Simulation summary

Q: What does r²SCAN+rVV10 give for Br$_{\mathrm{O}}$ (site 1 of 4) in ordered YTa$_{0.5}$Nb$_{0.5}$O$_{4}$ in C2 (site fraction 1/16)?
A: The total spin magnetic moment of the cell is 1 Bohr magnetons and the maximum site-projected spin moment is 0.364 Bohr magnetons.

When Ca2SnO4 (Pbam) is measured, the bulk modulus is 125 GPa (orthorhombic Pb2PtO4-type, 300 K, high-pressure synchrotron powder XRD).
Task: estimate the MACE-MPA-0 (machine-learned potential) result for Ca$_{2}$SnO$_{4}$ (dicalcium stannate) in Pbam.
Answer: bulk modulus B 118 GPa

Q: What does DFT (PBE) give for the (010) facet of vanadium cobalt silicide VCoSi in Pnma (5.3 Å thin film)?
A: The WF is 4.67 eV.

Q: What does PBEsol+D3(BJ) give for ordered LuSe$_{0.25}$S$_{0.75}$ in Pm$\bar{3}$m (remark: doubtful: it includes the strain energy of another functional's geometry)?
A: The enthalpy of mixing ΔH$_{mix}$ from the Fm$\bar{3}$m end members LuS and LuSe is 23.21 meV per atom.

Task: estimate the DFT (PBE) result for K4MnZnTe4 in I222.
Answer: volume 37.0 Å3/atom

Task: estimate the optB86b-vdW result for the (100) facet of AgCuAl intermetallic in Imm2 (9.1 Å thin film).
Answer: mean density of states in a window of roughly ±0.2 eV centred on E$_{F}$ 0.388 states/eV per atom

When In2O3 (R-3c) is measured, the formation enthalpy is -925.92 kJ/mol (α, 298 K).
Q: What does DFT (r2SCAN) give for corundum-type diindium trioxide (remark: doubtful: it includes the strain energy of another functional's geometry)?
A: The ΔH$_{f}$ is -1.85 eV/atom.

Q: What does DFT (PBEsol) give for Va$_{\mathrm{Ni}}^{×}$ in LiNiAl$_{2}$ intermetallic in Fm$\bar{3}$m (cell size N$_{atoms}$ = 32)?
A: The mean density of states in a window of roughly ±0.4 eV centred on E$_{F}$ is 0.252 states/eV per atom.

Task: estimate the DFT (PBE) result for CaTiO$_{2}$Te in P3m1.
Answer: mean density of states in a window of roughly ±0.2 eV centred on E$_{F}$ 0.244 states/eV per atom

Task: estimate the DFT (PBE) result for the (110) facet of rock-salt columbium carbide (7.9 Å thin film).
Answer: mean density of states in a window of roughly ±0.2 eV centred on E$_{F}$ 0.513 states/eV per atom

Task: estimate the DFT (PBEsol) result for the (11-20) surface of TaNbN2 in P-6m2 (5.9 Å film).
Answer: WF 3.99 eV

Task: estimate the DFT (PBE) result for S$_{\mathrm{Ge}}^{×}$ in a sheet of GeS (germanium(II) sulfide) (in the germanium-rich limit, using a cell of 32 atoms).
Answer: E$_{f}$ 2.14 eV

Task: estimate the HSEsol result for Va$_{\mathrm{Te}}^{×}$ in ReSTe in I$\bar{4}$m2 (cell size N$_{atoms}$ = 24) (remark: doubtful).
Answer: total spin magnetic moment of the cell 0.500 Bohr magnetons and maximum site-projected spin moment 0.375 Bohr magnetons

Q: What does DFT (PBE) give for a neutral Ti-on-Ru antisite in TiRuO4 in P-421m (24-atom cell)?
A: The mean outward NN displacement Δr around the defect is -0.018 Å and the largest displacement of a host atom is 0.096 Å.

Q: What does CHGNet 0.3.0 (machine-learned potential) give for the vanadium chromium fluoride VCrF$_{6}$ in R$\bar{3}$?
A: The G$_{VRH}$ is 21.82 GPa, the polycrystalline Young's modulus (Hill) is 52.44 GPa, the max. Γ phonon freq. (computed cell) is 514.6 cm-1, the enthalpy of mixing ΔH$_{mix}$ from the R$\bar{3}$c end members VF$_{3}$ and CrF$_{3}$ is -12.25 meV per atom, the isotropic Poisson ratio (VRH) is 0.202 and the polycrystalline longitudinal sound velocity is 4.121 km/s.

Task: estimate the DFT (PBE) result for the (11$\bar{2}$0) facet of B$_{2}$AsSb in R3m (5.3 Å thin film).
Answer: WF 5.29 eV